Calculations on orthorhombic TiTaO4 (titanium tantalum oxide) (space group Cmmm, no. 65) (-3% [010] uniaxial strain) with DFT-PBE yield a unit cell dimension a of 6.668 Å, a unit-cell parameter b of 6.609 Å, a lattice constant c of 3.064 Å, a crystallographic density D_x of 7.202 g cm⁻³, an average nearest-neighbor distance ⟨d_NN⟩ of 1.996 Å and a shortest center-to-vertex distance in the Ti coordination polyhedron of 1.988 Å.
With DFT (LDA), we obtain for monoclinic Mn2Fe5CoB4 (manganese iron cobalt boride) (space group Pm, no. 6) a unit cell dimension a of 4.961 Å, a unit-cell parameter b of 4.012 Å, a lattice constant c of 4.971 Å, a crystallographic density D_x of 8.245 g cm⁻³, an average nearest-neighbor distance ⟨d_NN⟩ of 2.075 Å and a ∠(a, c) of the conventional cell of 90.54 degrees.
Calculations on monoclinic Ti2VMoN4 (titanium vanadium molybdenum nitride) (space group Cm, no. 8) with DFT-PBE yield a unit cell dimension a of 9.976 Å, a unit-cell parameter b of 2.963 Å, a lattice constant c of 5.282 Å, a crystallographic density D_x of 6.474 g cm⁻³, an average nearest-neighbor distance ⟨d_NN⟩ of 2.044 Å and a ∠(a, c) of the conventional cell of 101.1 degrees.
With DFT-PBE, we obtain for GeFe2O4 (space group Fd-3m) (+1.6% uniaxial strain along [111]) a unit cell dimension a of 8.463 Å, a crystallographic density D_x of 5.444 g cm⁻³, an average nearest-neighbor distance ⟨d_NN⟩ of 1.897 Å, a shortest center-to-vertex distance in the O coordination polyhedron of 1.805 Å, a longest O–neighbour distance in the first coordination sphere of 1.805 Å and a strain averaged over the two transverse directions of -0.621 %. In experiments on unstrained GeFe2O4 (spinel, Fd-3m), a = 8.411 Å (normal spinel). In experiments on unstrained GeFe2O4 (brunogeierite, Fd-3m), the density is 5.51 g/cm³ (calculated from X-ray cell).
Calculations on tetragonal BaSr2Mn2O7 (barium strontium manganese oxide) (space group I4/mmm, no. 139) with PBE+U yield a unit cell dimension a of 3.941 Å and a lattice constant c of 20.43 Å.
Calculations on orthorhombic PtNiSi2 (platinum nickel silicide) (space group Pmc2_1, no. 26) (biaxially strained by -3% in the (100) plane) with DFT-PBE yield a unit cell dimension a of 3.589 Å, a unit-cell parameter b of 5.686 Å, a lattice constant c of 5.247 Å, a crystallographic density D_x of 9.611 g cm⁻³, an average nearest-neighbor distance ⟨d_NN⟩ of 2.317 Å and a shortest center-to-vertex distance in the Si coordination polyhedron of 2.290 Å.
Calculations on cubic SnSi3C4 (space group P-43m, no. 215) (biaxially strained by -0.5% in the (111) plane) with DFT-PBEsol yield a unit cell dimension a of 4.510 Å, a crystallographic density D_x of 4.543 g cm⁻³, an average nearest-neighbor distance ⟨d_NN⟩ of 1.931 Å, a shortest center-to-vertex distance in the Si coordination polyhedron of 1.907 Å, a longest Si–neighbour distance in the first coordination sphere of 1.914 Å and a relative change in the (111) interplanar spacing of 0.157 %.
With DFT-PBE, we obtain for monoclinic intermetallic CoPtNi2 (space group P2/m, no. 10) a unit cell dimension a of 4.441 Å, a unit-cell parameter b of 2.633 Å, a lattice constant c of 4.456 Å, a crystallographic density D_x of 12.53 g cm⁻³, an average nearest-neighbor distance ⟨d_NN⟩ of 2.579 Å and a ∠(a, c) of the conventional cell of 109.1 degrees.
Calculations on orthorhombic ZrTi2MoSi8 (zirconium titanium molybdenum silicide) (space group C222, no. 21) (-3.6% [001] uniaxial strain) with DFT-PBE yield a unit cell dimension a of 8.407 Å, a unit-cell parameter b of 8.746 Å, a lattice constant c of 4.668 Å, a crystallographic density D_x of 4.912 g cm⁻³, an average nearest-neighbor distance ⟨d_NN⟩ of 2.545 Å and a shortest center-to-vertex distance in the Zr coordination polyhedron of 2.653 Å.
With DFT (LDA), we obtain for rhombohedral AuFeC2O6 (space group R-3, no. 148) (remark: not the ground state) a unit cell dimension a of 4.765 Å, a lattice constant c of 15.43 Å, a crystallographic density D_x of 6.122 g cm⁻³ and an average nearest-neighbor distance ⟨d_NN⟩ of 1.467 Å.
Calculations on W7Mo (space group P-4m2) (-0.8% uniaxial strain along [001]) with DFT-PBE yield a unit cell dimension a of 5.093 Å, a lattice constant c of 5.024 Å, a crystallographic density D_x of 17.62 g cm⁻³, an average nearest-neighbor distance ⟨d_NN⟩ of 2.604 Å, a shortest center-to-vertex distance in the W coordination polyhedron of 2.512 Å and a longest W–neighbour distance in the first coordination sphere of 3.114 Å.
With DFT-PBE, we obtain for tetragonal NaLaVO4 (sodium lanthanum vanadium oxide) (space group I4mm, no. 107) (non-spin-polarized) a unit cell dimension a of 3.804 Å, a lattice constant c of 12.25 Å, a crystallographic density D_x of 5.188 g cm⁻³ and an average nearest-neighbor distance ⟨d_NN⟩ of 2.046 Å.
Calculations on monoclinic SnGe3Te4 (space group Pm, no. 6) with DFT-PBEsol yield a unit cell dimension a of 4.308 Å, a unit-cell parameter b of 8.467 Å, a lattice constant c of 6.067 Å, a crystallographic density D_x of 6.358 g cm⁻³, an average nearest-neighbor distance ⟨d_NN⟩ of 2.861 Å and a ∠(a, c) of the conventional cell of 91.39 degrees.
With DFT-PBEsol, we obtain for Pb2LaNbO6 (space group Fm-3m) a unit cell dimension a of 8.573 Å, a crystallographic density D_x of 7.824 g cm⁻³ and an average nearest-neighbor distance ⟨d_NN⟩ of 2.220 Å.
With DFT (r2SCAN), we obtain for rhombohedral LaScB2O6 (space group R-3, no. 148) (-0.75% [11-20] uniaxial strain) a unit cell dimension a of 4.984 Å, a lattice constant c of 16.57 Å, a crystallographic density D_x of 4.234 g cm⁻³, an average nearest-neighbor distance ⟨d_NN⟩ of 1.559 Å, a shortest center-to-vertex distance in the Sc coordination polyhedron of 2.107 Å and a longest Sc–neighbour distance in the first coordination sphere of 2.116 Å.
Calculations on LaCuOS (space group P4/nmm) (+1% biaxial strain in the (001) plane) with DFT-PBEsol yield a unit cell dimension a of 3.975 Å, a lattice constant c of 8.288 Å, a crystallographic density D_x of 6.352 g cm⁻³, an average nearest-neighbor distance ⟨d_NN⟩ of 2.366 Å, a shortest center-to-vertex distance in the S coordination polyhedron of 2.386 Å and a longest S–neighbour distance in the first coordination sphere of 2.386 Å. Measurements on unstrained LaCuOS (P4/nmm) find a = 3.996, c = 8.517 Å (diffraction). Measurements on unstrained LaCuOS (P4/nmm) find a density of 6.14 g/cm³ (measured density).